With r2SCAN, we obtain for CsGdS2 (P63/mmc) a maximum atom-resolved spin moment of 6.768 μB.
Calculations on monoclinic nickel tungstate (-2% (010) biaxial strain) with HSE06 yield a maximum atom-resolved spin moment of 1.720 μB and a median photon energy of the optical transitions of 8.120 eV. In the lab, NiWO4 (P2/c) shows an ordered moment of 2.25 μB (for Ni, by neutron diffraction, on a single crystal).
Calculations on TiFeN (P4/nmm) (↑↓↑↓ spin order) with sX-LDA yield a maximum atom-resolved spin moment of 3.957 μB.
Calculations on cuprous chromite (P6_3/mmc) (spin spiral with a rotation angle of 90°) with PBEsol yield a maximum atom-resolved spin moment of 2.812 μB and a magnetic energy difference ΔE vs. the FM-start calculation of -1.604 meV per Cr atom. Experiment gives CuCrO2 (R-3m) an ordered moment of 2.8 μB (for Cr, give or take 0.2, the largest moment of an elliptical helix, at 5 K, by neutron diffraction, on a single crystal).
With rVV10, we obtain for InSnCrCl6 (P3) (+3% shear strain between [1-100] and [11-20]) a maximum atom-resolved spin moment of 2.704 μB, an energy difference ΔE with respect to the unstrained lattice of 0.877 meV/atom and a tangential stress of 0.375 GPa.
With mTASK, we obtain for manganese selenide (P-3m1) (+1% (0001) biaxial strain) a maximum atom-resolved spin moment of 4.558 μB.
With r2SCAN+rVV10, we obtain for Ta2WVTe8 (P3m1) (+0.8% (0001) biaxial strain) a maximum atom-resolved spin moment of 1.312 μB and a mean in-plane stress σ_∥ (positive = tensile) of 0.942 GPa.
With r2SCAN, we obtain for triple perovskite barium nickel niobate a maximum atom-resolved spin moment of 1.687 μB. In the lab, it shows an ordered moment of 1.81 μB (for Ni, 2 K, neutron powder diffraction).
Calculations on SrCuO2 (Cmcm) (+2% uniaxial strain along [010], other dimensions held) with HSE06 yield a maximum atom-resolved spin moment of 0.716 μB, an energy difference ΔE with respect to the unstrained lattice of 2.521 meV/atom and a uniaxial stress σ (positive in tension) of 2.849 GPa.
Calculations on a 2D sheet of CrAsS4 (constrained to the CrPS4 lattice) with PBEsol yield a maximum atom-resolved spin moment of 2.544 μB.
Calculations on RbNaMnH6 (F-43m) with PBEsol yield a maximum atom-resolved spin moment of 3.045 μB, a magneto-crystalline anisotropy energy per atom (positive values indicate an easy axis) of 0.000 meV/atom, a MAE per unit volume (positive for easy-axis anisotropy) of 0.000 MJ/m³ and an orbital moment m_orb of the most strongly magnetic element of 0.001 μB.
Calculations on LiY2RuO6 (C2/m) (pressure: 5 GPa) with PBEsol yield a maximum atom-resolved spin moment of 1.905 μB.
With r2SCAN, we obtain for RbTiBr3 (P6_3/mmc) (-1.6% (11-20) biaxial strain) (remark: doubtful: the k-mesh, or the interpolation on it, may be too coarse) a maximum atom-resolved spin moment of 1.094 μB.
Calculations on K2MnCl4Br2 (I4/mmm) (+2.4% uniaxial strain along [001], other dimensions held) with HSE06 yield a maximum atom-resolved spin moment of 3.131 μB.
Calculations on CrBrI2 (Ama2) with N12-SX (remark: not the ground state) yield a maximum atom-resolved spin moment of 2.855 μB.
Calculations on neptunium tribromide (P6_3/m) with r2SCAN-L yield a maximum atom-resolved spin moment of 3.960 μB.
With PBEsol+U, we obtain for K6Fe2O5 (Cm) (+0.8% uniaxial strain along [001]) (remark: doubtful: the result may owe much to the strain of another method's geometry) a maximum atom-resolved spin moment of 3.584 μB.
Calculations on La3FeO6 (Cmc2_1) (ferromagnetic (001) planes stacked antiferromagnetically) with WC yield a maximum atom-resolved spin moment of 3.685 μB.
Calculations on rubidium manganese trichloride (P4/mbm) (FM configuration) with HSE06 yield a maximum atom-resolved spin moment of 4.591 μB. Experimentally, RbMnCl3 (phase not stated) has an ordered moment of 3.9 μB (for Mn, 4.2 K, from (100)+(003)+(101) magnetic lines, neutron diffraction).
Calculations on CoNi3Al2 (Pmmm) (↑↑↓) with r2SCAN yield a maximum atom-resolved spin moment of 1.867 μB.
With HSE06, we obtain for Ag2Cr2TiSe6 (P-31m) a maximum atom-resolved spin moment of 3.106 μB.
With HSE06, we obtain for Pu2SOH2 (P-4m2) a maximum atom-resolved spin moment of 4.492 μB.
Calculations on Nd2CoO4 (I4/mmm) with HSE06 yield a maximum atom-resolved spin moment of 2.888 μB.
Calculations on V3Co2Al (Fd-3m) with PBE yield a maximum atom-resolved spin moment of 0.280 μB.
Calculations on Ba2UNiO6 (Fm-3m) with PBEsol+U yield a maximum atom-resolved spin moment of 1.436 μB.
With HSE06, we obtain for Cr5Te6Se2 (C2/m) a maximum atom-resolved spin moment of 3.300 μB.
With HSE06, we obtain for KRbNaHoF6 (P42/mmc) a maximum atom-resolved spin moment of 3.925 μB.
With PBEsol, we obtain for Mn2CoAl (F-43m) ((110)-plane biaxial strain: +1.5%, cell clamped out of plane) (remark: doubtful) a maximum atom-resolved spin moment of 2.532 μB, an energy difference ΔE with respect to the unstrained lattice of 6.693 meV/atom and a mean in-plane stress σ_∥ (positive = tensile) of 6.263 GPa.
With r2SCAN, we obtain for C4H12Br4FeP (F-43m) (pressure: 1.5 GPa) a maximum atom-resolved spin moment of 3.819 μB.
With HSE06, we obtain for Sc2VNiO6 (P2_1/c) a maximum atom-resolved spin moment of 1.698 μB.
With PBEsol, we obtain for KErO2 (R-3m) (under uniaxial strain of +1.6% in the [0001] direction, other dimensions fixed) (remark: doubtful: the cells may be in different spin or electronic states, so their differences needn't come from the stated change) a maximum atom-resolved spin moment of 2.852 μB, an energy difference ΔE with respect to the unstrained lattice of -29.08 meV/atom and a uniaxial stress σ (positive in tension) of 2.313 GPa.
With r2SCAN, we obtain for CaV2O4 (Fd-3m) a maximum atom-resolved spin moment of 1.861 μB. In the lab, CaV2O4 (monoclinic distorted CaFe2O4-type, P21/c) shows an ordered moment of 0.97 μB (single crystal, for V, 6 K, single-crystal neutron diffraction).